Simulation summary

Compound & Space group & Case & Theory & Remark & Result & experiment \\
\hline
rock-salt lithium chloride & - & - & HSE06 hybrid DFT & - & calculated band gap Eg 7.78 eV & band gap 9.4 eV \\
ScSi2 & Cmmm & - & r2SCAN meta-GGA & - & avg. imaginary dielectric constant from band-to-band transitions (800–2500 nm) 50.4; mean absorption cross section per unit volume of a small sphere in water at wavelengths from 700 to 1350 nm 3.7 μm² per μm³; mean absorption cross section per unit volume of a small sphere in water at wavelengths from 400 to 700 nm 12.9 μm² per μm³ & - \\
trigonal CoPdSb₂ & P-3m1 & (10-10) surface & r2SCAN+rVV10 & - & surface energy γ 1.17 J/m^2 & - \\
trigonal Bi₄Ga₂S₉ & P-3c1 & - & AMSET without the carriers' screening of phonons (r2SCAN's bands fitted to HSE06's, with spin-orbit coupling) & - & hole mobility at 600 K (AMSET) 12 cm²/Vs; peak thermoelectric power factor (PF) for holes calculated with AMSET at 600 K 3.5 μW/(cm K²); Seebeck coefficient calculated with AMSET at 600 K and a hole concentration of 10¹⁹ cm⁻³ 325 μV K⁻¹; ZT_max (p-type, T = 600 K, κph assumed) 0.19; AMSET hole mobility along the second-best axis at 600 K 10 cm²/Vs; inverse hole lifetime due to polar phonons in the impurity-free crystal at 600 K 191.1 per ps & - \\
orthorhombic Bi₂₄Ta₂O₄₁ & P222 & - & r2SCAN meta-GGA & - & B0 55 GPa & - \\
tetragonal Mg₂Cd₃TeS₄ & I-4m2 & - & G0W0 with spin-orbit coupling & - & calculated band gap Eg 2.14 eV & - \\
hexagonal ScZr & P-6m2 & - & r2SCAN meta-GGA & - & maximum on-site magnetic moment 0.14 Bohr magnetons; net magnetization 0.07 T; spin polarization ratio at the Fermi energy (absolute value) 3 %; energetic preference for ferromagnetism over the lowest-lying alternative ordering 4 meV per magnetic atom & - \\
tetragonal YAgTe₂ & P-42₁m & - & r2SCAN+rVV10 & - & frequency of the lowest-lying optic mode at the zone centre 40 cm-1; maximum phonon frequency ω_max at Γ (with NAC) 197 cm-1; average polar-mode frequency ⟨ω⟩ 103 cm-1 & - \\
orthorhombic Y₂RhSi & Amm2 & - & r2SCAN meta-GGA & - & relative spread of the superconducting gap Δk across the Fermi surface in r2SCAN 51 %; intrinsic coherence length ξ0 from r²SCAN 250 nm; defect-free London length λL with the r2SCAN functional 84 nm; electron–phonon coupling constant times mean square phonon energy in r2SCAN 131 meV²; α²F-weighted log-average phonon energy from r2SCAN 11.4 meV & - \\
tetragonal Al₂GeSe & I-42d & - & r2SCAN meta-GGA & - & crystallographic density Dx 3.60 g/cm^3; energy relative to competing phases 13 meV/atom; E_coh 3.83 eV/atom & - \\
hexagonal SrIn₂Bi₂ & P6₃/mmc & (10-10) surface & r2SCAN+rVV10 & - & E_vac − EF 3.79 eV & - \\
orthorhombic Ca₃Sn₂O₇ & Cmc2₁ & (100) surface & r2SCAN+rVV10 & - & IP 4.93 eV & - \\
tetragonal Ti₂NbO₆ & P4₂/mnm & - & r2SCAN meta-GGA & - & E_f -3.14 eV/atom & - \\
monoclinic KScGe₂O₆ & C2/c & - & r2SCAN meta-GGA & - & calculated smallest direct band-gap energy Eg,dir 4.52 eV & - \\
orthorhombic LuPtAu₂ & Pmmn & gap: HSE06 & Meep, on r2SCAN & - & mask-induced best-focus difference between two pitches 7.8 nm; contrast for dense lines and spaces on the mask 94.9 % & - \\
tetragonal BaMn₂Ge₂ & I4/mmm & - & r2SCAN meta-GGA & - & maximum on-site magnetic moment 3.93 Bohr magnetons; net magnetization 0.00 T; spin polarization ratio at the Fermi energy (absolute value) 0.00 %; energetic preference for ferromagnetism over the lowest-lying alternative ordering -92 meV per magnetic atom & ordered moment 3.6 μB (for Mn, 2 K, neutron diffraction) \\
3R-molybdenum disulfide & - & - & HSE06+D3 & - & E_f -0.97 eV/atom & MoS2 (P63/mmc): formation enthalpy -64.96 kcal/mol \\
rhombohedral RbLaS₂ & R-3m & (10-14) surface & r2SCAN meta-GGA & - & surface energy γ 0.38 J/m^2 & - \\
orthorhombic CaY₂Se₂S₂ & Pnma & - & r2SCAN meta-GGA & - & electronic dielectric permittivity εel (r2SCAN meta-GGA) 6.04 & - \\
orthorhombic BaCu₂O₃ & Cmmm & - & r2SCAN+U & without scattering by spins & lattice thermal conductivity along the a axis at 300 K from the Boltzmann transport equation with r2SCAN+U 9.15 W/(m·K); b-axis κL at 300 K from the phonon BTE with r2SCAN+U 7.39 W/(m·K); phonon thermal conductivity in the c direction at 300 K from the BTE with r2SCAN+U force constants 3.72 W/(m·K); lattice thermal conductivity along the most conductive direction at 300 K (BTE, r2SCAN+U) 9.15 W/(m·K); average lattice thermal conductivity of the isotopically pure crystal at 300 K (BTE, r2SCAN+U) 6.79 W/(m·K) & - \\
trigonal In₂Ga₄O₉ & P-3c1 & - & HSE06, on the structure from r2SCAN, of the electrons alone, at long wavelengths & - & HSE06 birefringence 0.036; refractive index n (HSE06) 1.998 & - \\
tetragonal lithium hexafluorotitanate & P4₂/mnm & - & r2SCAN0 & - & calculated band gap Eg 8.14 eV & - \\
tetragonal HfOs₂ & I4₁/amd & - & r2SCAN+rVV10 & - & plasma frequency ωp along a 6.02 eV; plasma energy along the b direction 6.02 eV; c-axis plasma frequency 3.63 eV; intraband plasma frequency maximised over crystal directions 6.02 eV & - \\
SrMgSn & Pnma & (112) surface & r2SCAN meta-GGA & - & E_vac − EF 3.37 eV & - \\